Formula; Space group; System; Functional; Result; experiment
Fe₃Sb₄O₆F₆; No. 160; -; r²SCAN+U; "spin polarisation of the current along its most favourable direction 0.0 %; max. AM spin splitting 0.00 eV; average altermagnetic spin splitting 0.000 eV"; -
CoHfB; No. 62; -; DFT-PBE; "density 11.50 g/cm^3; formation energy ΔEcp relative to the most competing phases 92 meV/atom; cohesive energy (E_coh) 6.49 eV per atom; density of states at the Fermi level 0.63 per eV per atom"; -
RhLiSe₂; No. 160; -; DFT (r2SCAN); computed energy band gap 0.9 eV; -
CuSCN; P63mc; -; DFT (r2SCAN); computed smallest direct band-gap energy Eg,dir 2.66 eV; CuSCN (rhombohedral beta-CuSCN, R3m): smallest direct gap = 3.84 eV (film, UV-vis absorption)
O3-NaScO2; R-3m; -; DFT-PBE; bulk elastic modulus 104 GPa; -
RuCoAs₄; No. 12; -; DFT (r2SCAN); "density 7.90 g/cm^3; formation energy ΔEcp relative to the most competing phases 18 meV/atom; cohesive energy (E_coh) 4.10 eV per atom; density of states at the Fermi level 0.044 per eV per atom"; -
NbHgRbF₆; No. 216; -; DFT (r2SCAN); net magnetic moment μ 0.0 μB/atom; -
Fe₆BC; No. 11; -; DFT (r2SCAN); "density 7.61 g/cm^3; formation energy ΔEcp relative to the most competing phases 95 meV/atom; cohesive energy (E_coh) 5.22 eV per atom; density of states at the Fermi level 0.46 per eV per atom"; -
SnNaP; No. 186; -; DFT-PBE; formation energy from the elements -0.3 eV per atom; -
SrKI₃; No. 62; -; hybrid DFT (HSE06); computed energy band gap 5.0 eV; -
SrCaTc2O6; Pmc21; transition: Néel; PBE force theorem; "paramagnetic Curie temperature θp (force theorem) -679 K; force-theorem magnon bandwidth 287 meV; magnon velocity from the magnetic force theorem 102.1 km s⁻¹"; -
Na₂O₂ (sodium peroxide); No. 71; -; DFT-PBE; net magnetic moment μ 0.0 μB/atom; -
ScCeS₂; No. 166; -; DFT-PBE; formation energy from the elements -2.0 eV per atom; -
Nb3Rh; Pm-3n; -; DFT-PBE; "modulus of rigidity (G) 88 GPa; Young's modulus E 230 GPa"; -
B2 TlNd; -; -; DFT (r2SCAN); bulk elastic modulus 58 GPa; -
Li2Ir6B; Fm-3m; -; DFT (r2SCAN); formation energy from the elements -0.1 eV per atom; -
Sr2GdInS4; I4/mmm; -; DFT-PBE; net magnetic moment μ 0.0 μB/atom; -
CaKRbBr₄; No. 74; -; DFT (r2SCAN); formation energy from the elements -2.1 eV per atom; -
TiCl2F; Immm; transition: Néel; r²SCAN+U fit to orders; "θCW (fit to energies of magnetic configurations) -51 K; magnon bandwidth from energy mapping 22 meV; magnon velocity from energy mapping 11.3 km s⁻¹"; -
delta-yttrium dihydride; -; -; DFT-PBE; volume 12 Å3/atom; volume = 12.02 Å³/atom (diffraction)
Sr(IO₃)₂ (strontium iodate); No. 15; -; DFT (r2SCAN); net magnetic moment μ 0.0 μB/atom; -
IrLaB; No. 129; -; DFT-PBE; "density 9.29 g/cm^3; formation energy ΔEcp relative to the most competing phases 155 meV/atom; cohesive energy (E_coh) 6.47 eV per atom; density of states at the Fermi level 0.80 per eV per atom"; -
Ti₃CaO₅; No. 63; -; DFT (r2SCAN); "density 4.57 g/cm^3; formation energy ΔEcp relative to the most competing phases 91 meV/atom; cohesive energy (E_coh) 6.44 eV per atom; density of states at the Fermi level 0.13 per eV per atom"; -
Cs2TeCl4F2; I4/mmm; -; r²SCAN+rVV10; volume 29 Å3/atom; -
TmNi4In2; I4/mmm; -; DFT (r2SCAN); formation energy from the elements -0.2 eV per atom; -
GaPd₂Y; No. 62; -; DFT-PBE; "density 8.29 g/cm^3; formation energy ΔEcp relative to the most competing phases -27 meV/atom; cohesive energy (E_coh) 4.45 eV per atom; density of states at the Fermi level 0.61 per eV per atom"; -
ZnTl₂Br₄; No. 132; -; DFT (r2SCAN); formation energy from the elements -1.0 eV per atom; -
delta-aluminum oxyhydroxide; No. 31; -; r²SCAN+U; formation energy from the elements -2.5 eV per atom; AlO(OH) (boehmite, Cmcm): formation enthalpy = -987.4 kJ/mol (298 K)
Zr6Ta4N5; Amm2; -; a learned potential, which relaxed it where DFT didn't; "equilibrium volume predicted by a machine-learned interatomic potential 14.44 Å3/atom; ΔEf (MLIP-only relaxation) -1.243 eV per atom; ML-predicted energy above hull at the ML-relaxed geometry 51 meV/atom"; -
Ba3Ga2O5Cl2; I4/mmm; -; r²SCAN+rVV10; O p-orbital contribution to the top of the valence band 95 %; -
IrTl₂S₂Cl; No. 11; -; DFT (r2SCAN); "modulus of rigidity (G) 10 GPa; Young's modulus E 27 GPa"; -
ZrAs (zirconium monoarsenide); No. 194; -; DFT (r2SCAN); "density 6.59 g/cm^3; formation energy ΔEcp relative to the most competing phases 63 meV/atom; cohesive energy (E_coh) 5.55 eV per atom; density of states at the Fermi level 0.54 per eV per atom"; -